With r2SCAN, we obtain for C2 Ta1 Ti2 (C2/c) a DOS within ~0.2 eV of EF of 0.428 states/eV per atom.
Calculations on Pd1 Se2 (P2_1/c) ((001)-plane biaxial strain: +1%) with optB88-vdW (remark: without LO-TO splitting) yield a highest phonon wavenumber at q = 0 (without LO–TO splitting) of 231 cm-1. As measured, unstrained Pd1 Se2 (orthorhombic puckered pentagonal layered, Pbca) has a highest zone-centre phonon of 271.5 cm⁻¹ (300 K, Raman).
With TPSS, we obtain for Mg2 S1 Te3 Zn2 (Pmm2) a volume of 28.8 Å^3/atom.
Calculations on Ti1 Zr4 (I4/m) with r2SCAN yield a phonon-induced electrical resistivity parallel to the basal plane at 300 K of 64.92 μΩ-cm, a c-axis ρe-ph at 300 K of 71.01 μΩ-cm, a λ of 1.106 and an electron mean free path λ (300 K) of 1.602 nm.
With r2SCAN, we obtain for HfTiNbCu (P4mm) (on the lattice of HfTiNbAu) a basal-plane ρλ of 6.728 10⁻¹⁶ Ω m² and a ρλ along the c-axis of 12.38 10⁻¹⁶ Ω m².
Calculations on Ag2 Au1 (I4/mmm) ((001)-plane biaxial strain: +2%) with HSE06 yield a lowest q = 0 optical phonon frequency ν_opt (minus sign if imaginary) of 80.05 cm-1.
With PET-OMat-S (machine-learned potential), we obtain for Fe3 V5 (Cmmm) a volume of 12.1 Å^3/atom.
Calculations on Co3 Ga1 Sc2 (R-3m) with PET-OMat-S (machine-learned potential) yield a formation energy of -0.43 eV per atom.